When GeSb2Se2Te2 (space group R3m, no. 160) is calculated with HSEsol, the calculated band gap is 0.67 eV.
We ran DFT-PBE on BiSbSe3(100) (space group Pnma, no. 62) (5.8 Å film) and found that its calculated band gap is 0.92 eV.
When rhombohedral arsenic is calculated with DFT-HSE06, the calculated band gap is 0.00 eV. Experimentally, As (amorphous) has a band gap of 1.18 eV (300 K).
When IrSn2 (space group Fm-3m, no. 225) is calculated with DFT-r2SCAN, the calculated band gap is 0.00 eV. In experiments on it, the band gap is 0 eV (a metal, no gap).
When KMgBi(100) (space group P4/nmm, no. 129) (9.7 Å film) is calculated with HSE06@PBE, the calculated band gap is 0.99 eV. When bulk KMgBi (P4/nmm) is measured, the band gap is 0.02 eV (single crystal, 5.2 K, scanning tunnelling spectroscopy).
We ran DFT-r2SCAN on Heusler TiRu2Al(110) (8.5 Å film) and found that its calculated band gap is 0.00 eV.
We ran DFT-HSE06 on Al2B4P5N (space group Cm, no. 8) and found that its calculated band gap is 1.69 eV.
We ran revPBE on δ-titanium nitride(001) (4.2 Å film) and found that its calculated band gap is 0.00 eV. Experiment gives bulk TiN (rock-salt (B1), Fm-3m) a band gap of 0 eV (a metal, no gap).
We ran PBE0 on SrMgF4 (space group P4/mmm) and found that its calculated band gap is 8.52 eV.
When α-cristobalite germanium dioxide(001) (space group P41212, no. 92) (7.3 Å film) is calculated with SCAN, the calculated band gap is 2.27 eV. In the lab, bulk GeO2 (rutile, P42/mnm) shows a band gap of 4.68 eV (10 K, optical absorption).
When rock-salt barium selenide(110) (11.6 Å film) is calculated with HSE06@PBE, the calculated band gap is 2.36 eV. As measured, bulk BaSe (NaCl type, Fm-3m) has a band gap of 3.42 eV (single crystal, 2 K, indirect, X conduction band to Gamma valence band).
When Pt2ZnHgSi4 (space group P-3m1) is calculated with DFT-PBEsol, the calculated band gap is 0.00 eV.
When the (100) surface of Pb2Be2MgS5 (space group C2/m) (6.4 Å film) is calculated with DFT-r2SCAN, the calculated band gap is 1.01 eV.
We ran DFT-HSE06 on antimony trioxide (space group Pccn, no. 56) and found that its calculated band gap is 2.82 eV. Experiment gives it an optical gap of 3.3 eV (orthorhombic).
When TiAl4(001) (space group Immm, no. 71) (14.0 Å film) is calculated with DFT-PBE, the calculated band gap is 0.00 eV.
We ran DFT-PBEsol on the (110) surface of LiAg2Ga (space group Fm-3m) (4.5 Å film) and found that its calculated band gap is 0.00 eV.